First-principles data

HSE06 run on (100)-oriented tetragonal Sr2OPo surface [P4/nmm], 9.6 Å thick film finished: EA = 2.06 eV
WC run on (100)-oriented orthorhombic PbSn2Te3 surface [Immm], 4.5 Å thick film finished: EA = 3.58 eV
revTPSS run on (100)-oriented tetragonal KAuTe2 surface [P4/mbm], 4.0 Å thick film finished: EA = 3.89 eV
LDA run on monoclinic HfPtS4 [C2/m], 2D slab, layer count 2 finished: EA = 5.17 eV
r2SCAN run on Pd3V2S8, sheet finished: EA = 5.17 eV
HISS run on YSiTe3 [P-31m], sheet, 3 layers finished: EA = 4.62 eV
GAM run on (010)-oriented orthorhombic Hg2Zn3S5 surface [Imm2], 9.9 Å thick film finished: EA = 4.07 eV
rVV10 run on orthorhombic WSSe [Pmma], 2D slab, layer count 4 finished: EA = 4.11 eV
PBEsol run on (10-10)-oriented trigonal BaZrNb2O8 surface [P-3m1], 5.1 Å thick film finished: EA = 4.98 eV
PBEsol run on Cd2HgTe3, (100) film, about 14 Å thick ({11-20} on the underlying hexagonal axes), with S for the outermost Te finished: EA = 4.66 eV
sX-LDA run on (001)-oriented orthorhombic Sr2CdO3 surface [Immm], 10.4 Å thick film finished: EA = 1.47 eV
r²SCAN+D3(BJ) run on InAlS2Se [Cmc21], sheet, 2 layers finished: EA = 4.53 eV
PBEsol run on (11-20)-oriented trigonal K3Cl2I surface [P-3m1], 11.4 Å thick film finished: EA = 1.61 eV
HSE06 run on (11-20)-oriented hexagonal lithium chloride surface [P6_3/mmc], 10.6 Å thick film finished: EA = 1.47 eV
PBEsol run on (010)-oriented barytocalcite BaCaC2O6 surface, 10.4 Å thick film finished: EA = 1.92 eV
PBEsol run on (100)-oriented tetragonal Pb4SnTe5 surface [I4/mmm], 4.5 Å thick film finished: EA = 3.71 eV
r2SCAN run on Rb2NaMnF6, (100)-oriented film, t ≈ 12 Å, outermost F atoms replaced with Cl finished: EA = 5.09 eV
r²SCAN+rVV10 run on Sr2SnS3 [C2/c], (001) surface, 15.9 Å film finished: EA = 1.50 eV
HSE06 run on (100)-oriented orthorhombic Ca2CdBi2 surface [Cmc2_1], 4.7 Å thick film finished: EA = 3.63 eV
r²SCAN+D3(BJ) run on monoclinic InSb3S6 [P2_1/m], 2D slab, layer count 2 (remark: doubtful: the cells may differ in a second way, such as a distortion that only some of them made, so their differences needn't come from the stated change) finished: EA = 4.54 eV
HSE06 run on MnPt2Se6, 2D slab finished: EA = 4.99 eV
r2SCAN run on (110)-oriented cubic K3CrH6 surface [Fm-3m], 5.9 Å thick film finished: EA = 1.02 eV
HISS+SOC run on UO2F2 [R-3m], sheet, 3 layers finished: EA = 5.05 eV
WC run on TlHBr2, (100)-oriented film, thickness t ≈ 7 Å (ordered-cell indices), I substitution at the outermost Br sites finished: EA = 3.25 eV
PBEsol run on monoclinic tin selenide [P2_1/m], 2D slab, 1L nanosheet (remark: doubtful: the cells may differ in a second way, such as a distortion that only some of them made, so their differences needn't come from the stated change) finished: EA = 3.47 eV [experiment: SnSe (orthorhombic (GeS-type, Pnma)): electron affinity 4.03 eV ((100) face, photoemission plus optical absorption)]
r2SCAN run on (010)-oriented monoclinic Pb5S2SeTe2 surface [C2/m], 6.5 Å thick film finished: EA = 4.20 eV
vdW-DF2 run on (100)-oriented orthorhombic InAl2NP2 surface [Imm2], 3.8 Å thick film finished: EA = 3.31 eV
HSE03+SOC run on ScTaCo2Bi2 [Pmn21], (010) surface, 8.6 Å film finished: EA = 3.89 eV
TASK run on (010)-oriented monoclinic Bi3AsS3 surface [P2_1/m], 10.3 Å thick film finished: EA = 4.13 eV
r²SCAN+rVV10 run on (100)-oriented tetragonal Cs2OsO2Cl4 surface [I4/mmm], 10.8 Å thick film finished: EA = 4.52 eV
PBEsol run on silicon arsenide, neutral vacancy on the Si sublattice (site 3 of 3) in a sheet, 36-atom simulation cell finished: EA = 4.75 eV
PBEsol run on (100)-oriented tetragonal Mg4ZnSe5 surface [I-4m2], 6.2 Å thick film finished: EA = 3.58 eV